First-principles data

* silver(I) nitrite (Imm2): PBEsol+D3 (remark: without LO-TO splitting) highest zone-center phonon 1266 cm-1
* Al₈Ta₂TiW (Imm2): PET-OMAD-S (machine-learned potential) (remark: without LO-TO splitting) highest zone-center phonon 359 cm-1
* MoW₂ (P3̄m1), +3% (0001) biaxial strain: EAM (force field) (remark: without LO-TO splitting) highest zone-center phonon 222 cm-1
* TiS2 (P-3m1): rev-vdW-DF2 (remark: without LO-TO splitting) highest zone-center phonon 367 cm-1
* tausonite (strontium titanium trioxide), (001) biaxial strain, ε∥ = +4.5%, ε⊥ = 0: GGA-PBEsol (remark: without LO-TO splitting) highest zone-center phonon 482 cm-1 [measured: unstrained SrTiO3 (cubic perovskite, Pm-3m): highest zone-centre phonon = 546 cm⁻¹ (earlier experimental reports)]
* AlGaO₃, nanosheet: GGA-PBE (remark: without LO-TO splitting) highest zone-center phonon 801 cm-1
* PdAu (Pm-3m), on the lattice of PdCu: GGA-PBE (remark: without LO-TO splitting) highest zone-center phonon 260 cm-1
* Nb₃Ti (P2/m): MACE-MPA-0 (machine-learned potential) (remark: without LO-TO splitting) highest zone-center phonon 170 cm-1